DFT results

ordered Ti₀.₅Hf₀.₅Si₂ [F222, no. 22] by PET-MAD-S 1.6 (machine-learned potential) => bulk modulus 133 GPa
ferrite (iron) by r²SCAN => bulk modulus 165 GPa; vs lab value: bulk modulus = 160 GPa (bcc)
ordered CdTe₀.₇₅Se₀.₂₅ [Pm3̄m, no. 221] by GGA-PBEsol => bulk modulus 59 GPa
Sc₂Ga₂As₃N [I4/mmm, no. 139] by MACE-MPA-0 (machine-learned potential) => bulk modulus 92 GPa
layered lithium cobalt oxide [R3̄m, no. 166] by GGA-PBE => bulk modulus 146 GPa; vs lab value: bulk modulus = 149.2 GPa
Ti₆ZnSn [P6̄m2, no. 187] by GGA-PBEsol => bulk modulus 123 GPa
InGa3AlN5 [P1], P1 order with 80% unlike pairs by PET-OMAD-S (machine-learned potential) => bulk modulus 171 GPa
ordered Sn₀.₅Si₀.₅O₂ [C222₁, no. 20] by SevenNet-l3i5 (machine-learned potential) => bulk modulus 8 GPa
PtIn₄ [Im3̄m, no. 229] by GGA-PBEsol => bulk modulus 70 GPa
orthorhombic strontium hydride by r²SCAN => bulk modulus 40 GPa; vs lab value: SrH2 (P63/mmc): bulk modulus = 42.4 GPa (extrapolated to zero pressure from above about 7 GPa, at room temperature, by x-ray diffraction under compression, on a powder)
Ga2AlSb3 [I-4m2] by PET-MAD-S 1.6 (machine-learned potential) => bulk modulus 50 GPa
Mg8SnSiGe2 [I4/mmm] by LDA => bulk modulus 54 GPa
PdNi [P6̄m2, no. 187] by PET-OMat-S (machine-learned potential) => bulk modulus 179 GPa
MgTe₃ [P4̄2₁m, no. 113] by GGA-PBE => bulk modulus 15 GPa
SbAlSe2Te [R3m], on the lattice of SbScSe2Te by PET-OMAD-S+D3(BJ) (machine-learned potential) => bulk modulus 38 GPa
RuCoAl₂ [Fm3̄m, no. 225] by GGA-PBE => bulk modulus 191 GPa
face-centered cubic titanium by LDA => bulk modulus 121 GPa; vs lab value: Ti (P63/mmc): bulk modulus = 104 GPa (293 K)
Re₂MoO₉ [Cmmm, no. 65] by PET-OMAD-S (machine-learned potential) => bulk modulus 181 GPa
wurtzite indium antimonide [P6₃mc, no. 186] by GGA-PBE => bulk modulus 36 GPa; vs lab value: InSb (zincblende, F-43m): bulk modulus = 47 GPa
In2AlP2As [P3m1] by BLYP => bulk modulus 52 GPa
WC-type CrC [P-6m2] by GGA-PBEsol => bulk modulus 372 GPa
SiC [P-6m2] by GGA-PBEsol => bulk modulus 200 GPa; vs lab value: SiC (phase not stated): bulk modulus = 224 GPa
YInN2 [R-3m], on the lattice of ScInN2 by GGA-PBE => bulk modulus 262 GPa
cubic perovskite lead titanate by TPSS => bulk modulus 189 GPa; vs lab value: PbTiO3 (tetragonal perovskite, P4mm): bulk modulus = 82.4 GPa (298 K, Birch-Murnaghan fit with K0' fixed at 4, high-pressure X-ray diffraction)